BaAlBO3F2 (P63/m): theory against experiment

Lattice constant c. Calculations give 9.465 Å with HSE06 and 9.375 Å with r2SCAN. Measurements give 9.398 Å (diffraction).

Lattice constant a. Calculations give 4.886 Å with r2SCAN and 4.889 Å with HSE06. Experiment gives 4.882 Å (diffraction).

Volume. Calculations give 11.98 Å³/atom with PET-OMAD-S (machine-learned potential), 12.03 Å³/atom with r2SCAN+D4, 11.94 Å³/atom with PBEsol, 11.9 Å³/atom with PET-MAD-S 1.6+D3(BJ) (machine-learned potential), 12.11 Å³/atom with r2SCAN, 11.9 Å³/atom with r2SCAN+rVV10 and 12.25 Å³/atom with HSE06. Experiment gives 12.12 Å³/atom (diffraction).